Simulation summary

Task: estimate the PBEsol result for orthorhombic ordered In0.75Al0.25As0.5P0.5 [Cmm2].
Answer: atomic volume 25.3 Å³ per atom

Q: What does vdW-DF-cx give for cubic Na3Sb (+0.5% [001] uniaxial strain)?
A: The atomic volume is 26.9 Å³ per atom.
In experiments on unstrained Na3Sb (P63/mmc), the volume is 29.48 Å³/atom (diffraction).

Q: What does HISS give for trigonal Pd9In2Sn [P-3m1]?
A: The atomic volume is 15.9 Å³ per atom.

Q: What does HSE06 give for cubic Nb3CrC4 [Pm-3m]?
A: The atomic volume is 10.7 Å³ per atom.

Task: estimate the r2SCAN-L result for cubic Y3SnC [Pm-3m].
Answer: atomic volume 23.2 Å³ per atom

Q: What does PBEsol give for WMoRhCu [Pmmm]?
A: The atomic volume is 13.9 Å³ per atom.

Q: What does SevenNet-l3i5 (machine-learned potential) give for rhombohedral LiLaS2 [R-3m]?
A: The atomic volume is 23.3 Å³ per atom.

Task: estimate the r2SCAN result for hexagonal Hf4ZnGeC2 [P-6m2].
Answer: atomic volume 16.1 Å³ per atom

Q: What does LDA give for Cu2Ga2Se2TeS [C2]?
A: The atomic volume is 21.3 Å³ per atom.

Q: What does GFN1-xTB (tight binding) give for trigonal Nb3MoS5Se3 [P3m1] (remark: doubtful: it relaxed to a cell whose proportions differ from the given one's by over 8%)?
A: The atomic volume is 17.2 Å³ per atom.

Q: What does r2SCAN give for orthorhombic ZnPt2In [Pmm2] (+0.5% biaxial strain parallel to (010))?
A: The atomic volume is 16.1 Å³ per atom.

Task: estimate the PBEsol result for trigonal YScGaN3 [P3m1] (+1.5% [1-100] uniaxial strain).
Answer: atomic volume 11.6 Å³ per atom

Q: What does PET-OMAD-S (machine-learned potential) give for tetragonal Pd2AuAl [P4/mmm]?
A: The atomic volume is 14.8 Å³ per atom.

Q: What does SG4 give for rhombohedral ordered GaP0.8Sb0.2 [R3m]?
A: The atomic volume is 21.5 Å³ per atom.

Q: What does PET-MAD-S 1.6 (machine-learned potential) give for TiTaNb4N6 [P-6m2]?
A: The atomic volume is 10.5 Å³ per atom.

Q: What does SCAN+rVV10 give for tetragonal ordered Sc0.25Ga0.25Al0.5N [P-42m] (+0.5% biaxial strain parallel to (001))?
A: The atomic volume is 11.6 Å³ per atom.

Task: estimate the PET-MAD-S 1.6 (machine-learned potential) result for tetragonal CsMg4Bi3 [P4/mmm].
Answer: atomic volume 34.0 Å³ per atom

Q: What does BEEF-vdW give for alpha-TiBr3?
A: The atomic volume is 30.9 Å³ per atom.
Measurements on it find a volume of 28.21 Å³/atom (diffraction).

Q: What does MACE-MPA-0 (machine-learned potential) give for orthorhombic CaLaPdCu [Amm2]?
A: The atomic volume is 24.9 Å³ per atom.

Q: What does HSE06 give for PdAg4Sn [C2/m]?
A: The atomic volume is 17.9 Å³ per atom.

Q: What does rSCAN give for ZrSiO4 [I-4m2]?
A: The atomic volume is 11.4 Å³ per atom.
As measured, ZrSiO4 (I41/amd) has a volume of 10.94 Å³/atom (diffraction).

Task: estimate the r2SCAN result for SnGe2C5 [R3m].
Answer: atomic volume 11.7 Å³ per atom

Q: What does TM give for tetragonal FeAs2 [I4/mcm]?
A: The atomic volume is 13.9 Å³ per atom.
When FeAs2 (Pnnm) is measured, the volume is 15.23 Å³/atom (diffraction).

Q: What does r2SCAN give for monoclinic Nb2Ta2CN3 [Pm]?
A: The atomic volume is 11.0 Å³ per atom.